Calculated properties

TaNb₂N₃ (space group P6̄m2, no. 187); PBE; shear modulus (Hill average): 222.1 GPa; Young's modulus (Hill average): 541.6 GPa; elastic constant C11: 587.6 GPa; elastic constant C12: 203.7 GPa; elastic constant C13: 135.5 GPa; elastic constant C33: 776.0 GPa
ordered In₀.₇₅Ga₀.₂₅P (space group Cm, no. 8), uniaxial strain ε = +1% along [001]; GLLB-SC; computed smallest direct gap: 1.286 eV [observed: In0.75Ga0.25P (P63mc): band gap 1.6 eV (nanostructure, 10 K, photoluminescence assigned to band-to-band emission)]
ZnSnO₃ (space group R32, no. 155); SevenNet-l3i5 (machine-learned potential); bulk modulus: 151 GPa
Li₂Fe₃AsO₈ (space group R3̄m, no. 166); PBE+U; largest spin moment on one atom: 4.290 μB
AlPS₄ (space group P4̄2c, no. 112), +3% biaxial strain parallel to (001); rev-vdW-DF2; lowest optical phonon at the zone centre (negative if imaginary): 68.89 cm⁻¹
HfSiC₂ (space group P3m1, no. 156); r2SCAN; density: 7.315 g/cm³; mean distance to the nearest neighbour: 1.972 Å; lattice constant a: 3.321 Å; lattice constant c: 21.92 Å; mean distance from the Hf site to its 4 nearest neighbours: 2.118 Å
B2 AlRu (space group Pm-3m); PBEsol (remark: without LO-TO splitting); highest zone-center phonon frequency: 323 cm⁻¹
Sr2ZrSnO6 (space group P4/mmm); r2SCAN (remark: doubtful: it includes the strain energy of another functional's geometry); formation energy: -3.07 eV per atom